First-principles data

Compound & Symmetry & Case & Theory & Remark & Mean atomic volume [A^3/atom] & observed \\
\hline
A15 V3Si & Pm-3n & -3% uniaxial strain along [110] & r²SCAN & - & 12.7 & unstrained V3Si (Pm-3n): volume 13.30 Å³/atom (diffraction) \\
Zn3Be2Se4Te & R3m & - & GGA-PBEsol & - & 21.2 & - \\
VO3 & P6_322 & - & r²SCAN & - & 11.2 & - \\
SrCa3Zn6Ga2 & R3m & - & PET-OMat-S (machine-learned potential) & - & 21.4 & - \\
Co5V & Cmmm & - & r²SCAN & doubtful & 11.0 & - \\
Ge2SnS2Te & Cm & - & r²SCAN & doubtful: it relaxed to a cell whose proportions differ from the given one's by over 8% & 25.0 & - \\
ZnInYLa & F-43m & - & mBEEF & - & 27.0 & - \\
Sc6Mg2NO & Fm-3m & - & SevenNet-0 (machine-learned potential) & - & 18.1 & - \\
HgHfCl6 & R-3 & +4.5% uniaxial strain along [0001] & r2SCAN+D3(BJ)-ATM & - & 25.5 & - \\
GaZn2SrGe & Fmm2 & - & r²SCAN & - & 20.0 & - \\
WBi2O6 & Aea2 & - & GGA-PBEsol & - & 13.8 & WBi2O6 (Pca21): volume 13.55 Å³/atom (diffraction) \\
ordered Sc0.25Al0.75N & P3m1 & (0001) in-plane biaxial strain of +0.5% & r2SCAN+rVV10 & - & 11.4 & - \\
B2 CuSc & Pm-3m & - & GGA-PBEsol & - & 16.6 & volume 17.26 Å³/atom (diffraction) \\
GaMg3N3 & P4/mmm & - & SevenNet-0 (machine-learned potential) & - & 11.9 & - \\
HgMg2O3 & C2/c & - & PET-OMat-S+D3(BJ) (machine-learned potential) & - & 11.3 & - \\
Sc3C2 & P-3m1 & at 10 GPa & GGA-PBEsol & - & 13.4 & - \\